First-principles data

* Cs2HF (space group R-3m), (11-20) surface, 8.8 Å film: HSE06@PBE calculated min. direct gap 3.169 eV
* 4H-CdI$_2$ (space group P6$_3$mc, hexagonal), two-dimensional (2D) nanosheet, 1 layer: HSE06@PBE calculated min. direct gap 3.552 eV; vs measured: CdI2 (P63mc): smallest direct gap = 3.8 eV (at an unstated temperature, by optical reflectivity, on a single crystal)
* ordered In$_{0.5}$Ga$_{0.5}$Se$_{0.5}$Te$_{0.5}$ (space group R3m, rhombohedral), two-dimensional (2D) nanosheet, 2 layers: optB88-vdW calculated min. direct gap 0.180 eV
* ScGaN2 (space group Pmmn): DFT-PBEsol calculated min. direct gap 1.428 eV
* LiAgF$_2$ (space group Pmn2$_1$, orthorhombic), (100) face, 9.4 Å film: HSE06@PBE calculated min. direct gap 3.278 eV
* ordered Hf$_{0.5}$Ti$_{0.5}$O$_2$ (space group P2$_1$2$_1$2, orthorhombic), (010) face, 5.1 Å film: RPBE calculated min. direct gap 2.962 eV
* Cs$_2$SnCl$_6$ (space group Fm$\bar{3}$m, cubic): HSEsol calculated min. direct gap 3.791 eV; vs measured: optical gap = 3.97 eV (cubic vacancy-ordered double perovskite, powder, UV-visible reflectance/absorption)
* MgHg$_2$Te$_3$ (space group I$\bar{4}$m2, tetragonal), (100) face, 4.6 Å film: HSE06@PBE calculated min. direct gap 2.167 eV
* rhombohedral Bi2Se3 (space group R-3m), sheet, 3 layers: PBE+D3 calculated min. direct gap 0.481 eV; vs measured: Bi2Se3 (tetradymite-type, 6 quintuple layers, R-3m): optical gap = 0.5 eV (few layers, film, 6 layers, optical absorption)
* Sc$_2$Se$_3$ (space group Pnma, orthorhombic), (010) face, 7.6 Å film: hybrid DFT (HSE06) calculated min. direct gap 2.502 eV; vs measured: bulk Sc2Se3 (Fddd): band gap = 2.13 eV
* PbCdSSe (space group P3m1), (11-20) surface, 6.1 Å film: HSE06@PBE calculated min. direct gap 1.937 eV
* ZnHfSb$_2$ (space group R3m, rhombohedral): HSE06@PBE calculated min. direct gap 1.770 eV
* ordered Ga$_{0.25}$Al$_{0.75}$P$_{0.25}$As$_{0.75}$ (space group R3m, rhombohedral), (11$\bar{2}$0) face, 10.0 Å film: hybrid DFT (HSE06) calculated min. direct gap 1.916 eV
* hexagonal Na$_3$Sb (space group P6$_3$/mmc, hexagonal), (0001) face, 19.1 Å film: HSE06@PBE calculated min. direct gap 1.067 eV; vs measured: bulk Na3Sb (α, P63/mmc): band gap = 1.1 eV
* ZnSiN2 (space group R3m), (11-20) surface, 6.1 Å film: HSE06@PBE calculated min. direct gap 2.869 eV
* TlNaF2 (space group R-3m), (11-20) surface, 5.2 Å film: HSE06@PBE calculated min. direct gap 3.648 eV
* CdZnSSe (space group P3m1), (11-20) surface, 4.1 Å film: HSE06@PBE calculated min. direct gap 3.455 eV; vs measured: Cd0.5Zn0.5S0.5Se0.5 (wurtzite, P63mc): band gap = 2.45 eV (film, 300 K, optical transmission)
* orthorhombic perovskite SrZrO$_3$ (space group Pnma, orthorhombic), (001) face, 11.5 Å film: DFT-PBE calculated min. direct gap 3.767 eV
* ordered Hf$_{0.5}$Zr$_{0.5}$O$_2$ (space group Pmmn, orthorhombic), (010) face, 5.4 Å film: HSE06@PBE calculated min. direct gap 4.393 eV
* WN$_2$ (space group P6$_3$/mmc, hexagonal): DFT-PBE calculated min. direct gap 1.705 eV
* BAlNP (space group R3m, rhombohedral): HSE06@PBE calculated min. direct gap 2.517 eV
* ordered In$_{0.5}$Sc$_{0.5}$N (space group Cm, monoclinic), (010) face, 8.9 Å film: DFT-PBEsol calculated min. direct gap 1.275 eV
* 2H-CuInO$_2$: DFT (LDA) calculated min. direct gap 0.538 eV
* FeAsS (space group P21/c): hybrid DFT (HSE06) calculated min. direct gap 1.736 eV; vs measured: band gap = 0.78 eV